First-principles data

Q: What does PBEsol give for ordered Sc$_{0.25}$Al$_{0.75}$N (space group Pmn2$_{1}$, No. 31)?
A: The (∂E$_{g}$/∂T)_V at T ≈ 300 K (fixed cell) is -0.521 meV/K, the clamped-ion dielectric permittivity within GGA-PBEsol is 5.20, the ε$_{static}$ at the PBEsol level is 10.3 and the ⟨ħω⟩ of the polar modes (PBEsol) is 98 meV.
In the lab, Sc0.25Al0.75N (alloy, wurtzite, P63mc) shows a static permittivity of 22 (film, along c, 300 K, capacitance-voltage).